Simulation summary

According to PBE, AlGaN2 [P3m1] (4 + 4 superlattice) has a density of 4.625 g/cm³, a mean distance to the nearest neighbour of 1.926 Å, a lattice constant a of 3.173 Å, a lattice constant c of 20.54 Å, a mean distance from Ga to its 4 nearest neighbours of 1.956 Å and a mean distance from Al to its 4 nearest neighbours of 1.919 Å.

According to PBEsol, In6AsPSb4 [P3m1] (1 + 1 superlattice) has a density of 5.546 g/cm³, a mean distance to the nearest neighbour of 2.705 Å, a lattice constant a of 4.488 Å, a lattice constant c of 22.00 Å, a mean distance from As to its 4 nearest neighbours of 2.688 Å and a mean distance from P to its 4 nearest neighbours of 2.647 Å.

At the rev-vdW-DF2 level, Sn2Ge2TeSSe2 [Pm] (2 + 2 superlattice) shows a density of 5.558 g/cm³, a mean distance to the nearest neighbour of 2.671 Å, a lattice constant a of 4.560 Å, a lattice constant b of 4.051 Å, a lattice constant c of 22.65 Å and a β of the conventional cell of 90.27 °.

At the r²SCAN level, Sn2BiLiO6 [R3] shows a density of 7.261 g/cm³, a mean distance to the nearest neighbour of 2.090 Å, a lattice constant a of 5.572 Å, a lattice constant c of 14.02 Å and a mean distance from Sn to its 3 nearest neighbours of 2.038 Å.

At the PBE level, ordered GaAlSe1.5S1.5 [P1] (2 + 2 superlattice) shows a density of 3.567 g/cm³, a mean distance to the nearest neighbour of 2.324 Å, a lattice constant a of 6.703 Å, a lattice constant b of 6.744 Å, a lattice constant c of 13.04 Å and a mean distance from Se to its 2 nearest neighbours of 2.424 Å.

According to r²SCAN, MoTiSiGe [P3m1] (3 + 3 superlattice) has a density of 6.589 g/cm³, a mean distance to the nearest neighbour of 2.591 Å, a lattice constant a of 3.012 Å, a lattice constant c of 23.53 Å, a mean distance from Ge to its 12 nearest neighbours of 2.835 Å and a mean distance from Si to its 12 nearest neighbours of 2.798 Å.

According to PBE, Ag5CuIn2 [Pmm2] has a density of 9.466 g/cm³, a mean distance to the nearest neighbour of 2.911 Å, a lattice constant a of 4.764 Å, a lattice constant b of 5.927 Å, a lattice constant c of 5.172 Å and a mean distance from In to its 12 nearest neighbours of 2.962 Å.

At the PBE level, AlInGa2Sb4 [P-4m2] (2 + 2 superlattice) shows a density of 5.035 g/cm³, a mean distance to the nearest neighbour of 2.724 Å, a lattice constant a of 4.474 Å, a lattice constant c of 25.32 Å, a mean distance from In to its 4 nearest neighbours of 2.836 Å and a mean distance from Al to its 4 nearest neighbours of 2.711 Å.

At the PBE level, Sn2AuSb2 [Aea2] (1 + 1 superlattice) shows a density of 8.410 g/cm³, a mean distance to the nearest neighbour of 2.943 Å, a lattice constant a of 6.673 Å, a lattice constant b of 6.624 Å, a lattice constant c of 12.11 Å and a mean distance from Sn to its 4 nearest neighbours of 3.031 Å.

According to PBE, ordered AlSb0.5As0.5 [Pmc21] (1 + 1 superlattice) has a density of 3.902 g/cm³, a mean distance to the nearest neighbour of 2.539 Å, a lattice constant a of 4.218 Å, a lattice constant b of 7.298 Å, a lattice constant c of 6.930 Å and a mean distance from Sb to its 4 nearest neighbours of 2.670 Å.

At the PBE level, TaTiNb2C2 [P3m1] (1 + 1 superlattice) shows a density of 8.778 g/cm³, a mean distance to the nearest neighbour of 2.177 Å, a lattice constant a of 3.110 Å, a lattice constant c of 9.904 Å, a mean distance from Ta to its 3 nearest neighbours of 2.189 Å and a mean distance from Ti to its 3 nearest neighbours of 2.152 Å.

According to PBE, SnAlZnNa6 [Cm] (1 + 1 superlattice) has a density of 2.250 g/cm³, a mean distance to the nearest neighbour of 2.970 Å, a lattice constant a of 9.486 Å, a lattice constant b of 5.481 Å, a lattice constant c of 10.41 Å and a β of the conventional cell of 107.8 °.

According to PBEsol, ZnAgMn6CN [P4mm] (1 + 1 superlattice) has a density of 7.950 g/cm³, a mean distance to the nearest neighbour of 2.047 Å, a lattice constant a of 3.789 Å, a lattice constant c of 7.696 Å, a mean distance from N to its 6 nearest neighbours of 1.904 Å and a mean distance from C to its 6 nearest neighbours of 1.912 Å.

At the PBE level, IrCu [P4/mmm] (3 + 3 superlattice) shows a density of 15.92 g/cm³, a mean distance to the nearest neighbour of 2.604 Å, a lattice constant a of 2.732 Å, a lattice constant c of 10.72 Å, a mean distance from Ir to its 12 nearest neighbours of 2.704 Å and a mean distance from Cu to its 12 nearest neighbours of 2.628 Å.

According to PBE, CaCsCl3 [P63/mmc] has a density of 2.661 g/cm³, a mean distance to the nearest neighbour of 2.954 Å, a lattice constant a of 7.608 Å, a lattice constant c of 6.957 Å and a mean distance from Cl to its 2 nearest neighbours of 2.741 Å. When CaCsCl3 (Pm-3m) is measured, the density is 2.9 g/cm³.

According to PBEsol, Ti2PbBaO6 [Pmc21] (2 + 2 superlattice) has a density of 7.090 g/cm³, a mean distance to the nearest neighbour of 2.033 Å, a lattice constant a of 3.933 Å, a lattice constant b of 11.25 Å, a lattice constant c of 5.677 Å and a mean distance from Ba to its 12 nearest neighbours of 2.819 Å.

According to PBE, CrHfN2 [P-3m1] has a density of 10.07 g/cm³, a mean distance to the nearest neighbour of 2.176 Å, a lattice constant a of 3.056 Å, a lattice constant c of 5.272 Å and a mean distance from Cr to its 6 nearest neighbours of 2.148 Å.

At the PBE level, ZrLu [P-3m1] (4 + 4 superlattice) shows a density of 8.514 g/cm³, a mean distance to the nearest neighbour of 3.239 Å, a lattice constant a of 3.358 Å, a lattice constant c of 21.27 Å, a mean distance from Lu to its 12 nearest neighbours of 3.374 Å and a mean distance from Zr to its 12 nearest neighbours of 3.275 Å.

According to PBE, ordered LiBr0.5Cl0.5 [R-3m] (1 + 1 superlattice) has a density of 2.823 g/cm³, a mean distance to the nearest neighbour of 2.646 Å, a lattice constant a of 3.775 Å, a lattice constant c of 18.48 Å, a mean distance from Cl to its 6 nearest neighbours of 2.623 Å and a mean distance from Br to its 6 nearest neighbours of 2.716 Å.

At the PBEsol level, SrSeO3 [P21/m] shows a density of 4.737 g/cm³, a mean distance to the nearest neighbour of 1.889 Å, a lattice constant a of 4.414 Å, a lattice constant b of 5.473 Å, a lattice constant c of 6.521 Å and a β of the conventional cell of 107.3 °. As measured, it has a = 6.57, b = 5.475, c = 4.455 Å (295 K, combined X-ray and neutron powder diffraction, on the paper's own axes).

At the PBEsol level, VTiO4 [P-421m] (2 + 2 superlattice) shows a density of 4.503 g/cm³, a mean distance to the nearest neighbour of 1.898 Å, a lattice constant a of 4.562 Å, a lattice constant c of 5.771 Å, a mean distance from V to its 6 nearest neighbours of 1.912 Å and a mean distance from Ti to its 6 nearest neighbours of 1.956 Å.

According to PBE, GeZrO4 [Pc] has a density of 5.812 g/cm³, a mean distance to the nearest neighbour of 1.893 Å, a lattice constant a of 4.908 Å, a lattice constant b of 4.967 Å, a lattice constant c of 5.374 Å and a β of the conventional cell of 96.47 °.

According to PBEsol, ordered In0.5Al0.5Sb0.5As0.5 [R3m] has a density of 4.899 g/cm³, a mean distance to the nearest neighbour of 2.556 Å, a lattice constant a of 4.338 Å, a lattice constant c of 21.12 Å and a mean distance from Al to its 4 nearest neighbours of 2.608 Å.

At the PBEsol level, SnNi3 [Pmmn] shows a density of 9.852 g/cm³, a mean distance to the nearest neighbour of 2.524 Å, a lattice constant a of 4.209 Å, a lattice constant b of 5.260 Å, a lattice constant c of 4.489 Å and a mean distance from Sn to its 12 nearest neighbours of 2.612 Å.